Q: What does DFT-PBE give for hexagonal Mn5Si3 [No. 193]?
A: The spin moment of Mn is 2.65 μB.
When it is measured, the ordered moment is 2.3 μB (for Mn, the largest of the sites' moments).

Task: estimate the BEEF-vdW result for beta-MnS [No. 216].
Answer: spin moment of Mn 4.02 μB
Measurements on it find an ordered moment of 5 μB (β, for Mn, 4.7 K).

Q: What does PBE+U give for MnSiO3 clinopyroxene?
A: The spin moment of Mn is 4.25 μB.

Q: What does DFT-PBE give for Heusler Pd2MnSn?
A: The spin moment of Mn is 3.96 μB.
Measurements on Pd2MnSn (Fm-3m) find an ordered moment of 4.2 μB (for Mn).